Calculated properties

* Zr3WRu2Si3 (space group Amm2, No. 38), -1.5% equibiaxial strain in (001): PET-OMAD-S (machine-learned potential) V/N 15.5 A^3/atom
* rock salt AlN, -2% equibiaxial strain in (111): PBEsol V/N 8.0 A^3/atom; vs observed: unstrained AlN (P63mc): volume = 10.43 Å³/atom (diffraction)
* InGaAlP3 (space group P63mc, No. 186): r2SCAN V/N 22.1 A^3/atom
* Sr2AlTaO6 (space group P4/mmm): r2SCAN V/N 12.1 A^3/atom
* RuFeNiSi6 (space group Imm2, No. 44): MACE-MPA-0 (machine-learned potential) V/N 13.7 A^3/atom
* CrMoN2 (space group P3m1, No. 156), -0.5% equibiaxial strain in (0001): PET-OMat-S (machine-learned potential) V/N 9.1 A^3/atom
* Cu2InAlO4 (space group P2/m, No. 10): LDA V/N 11.5 A^3/atom
* Pb2CaFeO4 (space group Pmmm, No. 47): SevenNet-0 (machine-learned potential) V/N 16.1 A^3/atom
* MoWS4 (space group P-6m2): PBE+D3(BJ) V/N 17.3 A^3/atom
* Si3N4 (space group P63/m, No. 176), 15 GPa, relaxed from the P63 structure: SevenNet-0+D3(BJ) (machine-learned potential) V/N 9.9 A^3/atom; vs observed: Si3N4 (P63/m) at ambient pressure: volume = 10.42 Å³/atom (diffraction)
* Pb5CdTe6 (space group C2/m, No. 12), +4.5% [010] uniaxial strain: PW91 V/N 34.8 A^3/atom
* HgZn3S4 (space group P3m1), +0.75% biaxial strain in the (0001) plane: PET-OMat-S (machine-learned potential) V/N 22.0 A^3/atom
* BaZrTi2O7 (space group Imma, No. 74): PBEsol V/N 12.2 A^3/atom
* Ba2CaTi3O9 (space group P4/mmm): MACE-MPA-0+D3(BJ) (machine-learned potential) V/N 12.4 A^3/atom
* MgGeO3 (space group I4/mcm): SevenNet-l3i5 (machine-learned potential) V/N 9.9 A^3/atom; vs observed: MgGeO3 (C2/c): volume = 10.88 Å³/atom (293 K, diffraction)
* Ruddlesden–Popper Sr3Ti2O7, +2% equibiaxial strain in (001): PET-OMAD-S (machine-learned potential) V/N 13.1 A^3/atom; vs observed: unstrained Sr3Ti2O7 (I4/mmm): volume = 12.92 Å³/atom (diffraction)
* AlB5N3P3 (space group Cm, No. 8), -2.4% equibiaxial strain in (001): PET-OMAD-S+D3(BJ) (machine-learned potential) V/N 11.3 A^3/atom
* cubic LaAlO3 (space group Pm-3m, No. 221), +3% [110] uniaxial strain: PBE+D3 V/N 11.1 A^3/atom; vs observed: unstrained LaAlO3 (Pm-3m): volume = 11.11 Å³/atom (diffraction)
* Cu4In3AlO8 (space group P2/m, No. 10), +1% [001] uniaxial strain: PET-OMAD-S (machine-learned potential) V/N 12.7 A^3/atom
* In3AlN4 (space group C2/m, No. 12): PET-OMAD-S (machine-learned potential) V/N 11.6 A^3/atom
* InAlO3 (space group R3c, No. 161), -1% equibiaxial strain in (0001): PBE V/N 10.4 A^3/atom
* LiCuPbN2 (space group P-4m2, No. 115), pressure: 8 GPa: PBEsol V/N 12.0 A^3/atom
* La2RuTiO6 (space group Fm-3m, No. 225), pressure: 5 GPa: PET-OMat-S (machine-learned potential) V/N 12.1 A^3/atom
* fluorite CdF2 (space group Fm-3m), +1% biaxial strain in the (111) plane: PBE V/N 13.9 A^3/atom; vs observed: unstrained CdF2 (Fm-3m): volume = 13.03 Å³/atom (diffraction)
* Al3PAs2 (space group I-4m2, No. 119): PBE V/N 22.6 A^3/atom
* AlB5P6 (space group Amm2, No. 38): GFN1-xTB (tight binding) V/N 17.6 A^3/atom
* Ag2PbGeSe4 (space group I-4, No. 82): PBE V/N 29.7 A^3/atom
* YScAlN3 (space group Cm, No. 8): PBEsol V/N 11.3 A^3/atom
* Ga4AsP3 (space group P-43m, No. 215): PBE V/N 21.5 A^3/atom
* Pb2HfTiO6 (space group P4/mmm, No. 123): PBE V/N 13.5 A^3/atom
* Na2PtO2 (space group Immm), +1.5% uniaxial strain along [001]: r2SCAN V/N 13.6 A^3/atom; vs observed: unstrained Na2PtO2 (Immm): volume = 13.71 Å³/atom (diffraction)
* MgGd3Co8 (space group R3m, No. 160): PBE+U V/N 15.2 A^3/atom